Simulation summary

1. PbSrTi2O6 (space group Fm-3m, cubic): r²SCAN (remark: doubtful: it includes the strain energy of another functional's geometry) enthalpy of formation -3.03 eV atom⁻¹
2. Na5LiS6 (space group Amm2, orthorhombic): LDA atomic volume 20.3 Å³ per atom
3. Sn2HfGeAs4 (space group Cm, monoclinic): PBEsol ρ_calc 5.846 g/cm^3, average nearest-neighbour interatomic distance 2.506 angstrom, a-axis lattice constant 11.21 angstrom, unit-cell parameter b 7.223 angstrom, c-axis lattice parameter 6.635 angstrom, ∠(a, c) of the conventional cell 123.6 °
4. ellisite (Tl3AsS3) (space group R3m): r²SCAN atomic volume 27.6 Å³ per atom; vs lab value: volume 26.41 Å³/atom (diffraction)
5. Ru2Cu3 (space group R-3m, rhombohedral): SevenNet-l3i5 (machine-learned potential) lowest zone-center optical phonon frequency (negative if imaginary) 43.94 1/cm
6. Hf3VO8 (space group C2/m), +3% uniaxial strain along [010]: HSE03 largest atomic spin magnetic moment 0.824 Bohr magnetons
7. Fe3CoPt3Ni5 (space group Pmmm, orthorhombic), [001], [100] shear strain component = +2.25%: r²SCAN net magnetic moment μ 1.38 μB/atom
8. ordered Hf0.5Zr0.5As2 (space group Pmn21, orthorhombic), biaxial ε_∥ = -1.5%, (100) plane: rSCAN DOS near E_F (about ±0.4 eV) 0.148 states/eV per atom
9. SnP2 (space group P21/m, monoclinic): r²SCAN+D3(BJ) theoretical band gap 0.00 eV
10. SnPtS4 (space group P3m1, trigonal), +1.6% (0001) biaxial strain, out-of-plane dimension fixed: WC (remark: doubtful) m_h* (harmonic average over directions) 1.148 m_e
11. Mg3B2Se6 (space group Pnnm, orthorhombic): MACE-MPA-0 (machine-learned potential) lowest zone-center optical phonon frequency (negative if imaginary) 48.42 1/cm
12. HfSnSe2Te2, two-dimensional crystal, uniaxial strain of +2% in the sheet plane, transverse to the shortest primitive vector: PBEsol DOS near E_F (about ±0.2 eV) 0.260 states/eV per atom, strain-induced change in total energy 3.018 meV/atom, in-plane uniaxial stress (+ tensile, − compressive) 0.962 N/m
13. K2ZnMnF7 (space group Imma): r²SCAN largest atomic spin magnetic moment 3.750 Bohr magnetons
14. LaBiAl2O6 (space group P42/mcm): LDA electron effective mass 0.42 m_e
15. CdHgSeTe (space group P3m1, trigonal): PBE (remark: without LO-TO splitting) top zone-centre optical mode 161 1/cm
16. PtTe2 (space group P-3m1, trigonal): r²SCAN DOS near E_F (about ±0.2 eV) 0.396 states/eV per atom, mean carrier speed at the Fermi energy 5.978 10⁵ m/s
17. PdNiSi2 (space group Pmn21), -3% biaxial strain in the (100) plane: PBE DOS near E_F (about ±0.2 eV) 0.242 states/eV per atom, strain-induced change in total energy 13.16 meV/atom, avg. in-plane stress (+ = tension) -4.859 GPa
18. Te-I, +2.25% uniaxial strain parallel to [1-100]: PBE+D3 strain-induced change in total energy 1.458 meV/atom, uniaxial stress (tension positive) 0.602 GPa
19. SnO (space group Cmce, orthorhombic), optimized starting from the Cmca phase: PBE+D3(BJ) atomic volume 17.6 Å³ per atom; vs lab value: SnO (P4/nmm): volume 17.46 Å³/atom (diffraction)
20. CsKBrI (space group P4mm, tetragonal): PET-OMAD-S (machine-learned potential) stiffness matrix element C44 3.82 GPa, Voigt-Reuss-Hill Poisson ratio ν_VRH 0.262, longitudinal wave speed c_L in a polycrystal 2.293 km s⁻¹, v_t (polycrystal) 1.302 km s⁻¹, θ_D^el 120.2 K
21. Mg6CdFeO8 (space group P4/mmm, tetragonal), biaxial ε_∥ = +0.5%, (001) plane: PBE a-axis lattice constant 4.402 angstrom, c-axis lattice parameter 8.619 angstrom, ρ_calc 4.395 g/cm^3, average nearest-neighbour interatomic distance 2.115 angstrom, shortest center-to-vertex distance in the Cd coordination polyhedron 2.201 angstrom, maximum first-shell Cd–neighbour separation r_max 2.292 angstrom
22. sulvanite-type Cu3TaSe4 (space group P-43m), -1.5% uniaxial strain along [111], other dimensions held: PBE strain-induced change in total energy 1.600 meV/atom
23. ordered Ga0.2Al0.8As (space group Cm, monoclinic): r²SCAN atomic volume 22.9 Å³ per atom
24. AlB2N3 (space group C2/m, monoclinic), at 1.5 GPa: rev-vdW-DF2 atomic volume 10.0 Å³ per atom